Simulation summary

α-SnO was studied in AM05, where its computed E_gap equals 0.09 eV. When it is measured, the band gap is 0.7 eV. TiOBr in Pmmn was studied in DFT (PBE) (remark: it relaxed far from the starting structure), where its Ti spin moment equals 0.00 Bohr magnetons. β-FeNaO2 was studied in LAK, where its E_f equals -1.94 eV per atom. Measurements on it find a formation enthalpy of -698.3 kJ/mol, or -1.809 eV/atom (orthorhombic, 298 K). DyVO4 in I41/amd was studied in PBE+U, where its elastic modulus C33 equals 298 GPa, its elastic modulus C44 equals 45.2 GPa and its elastic modulus C66 equals 18.6 GPa. When it is measured, the C66 is 15 GPa (tetragonal I4_1/amd, 298 K, Brillouin scattering).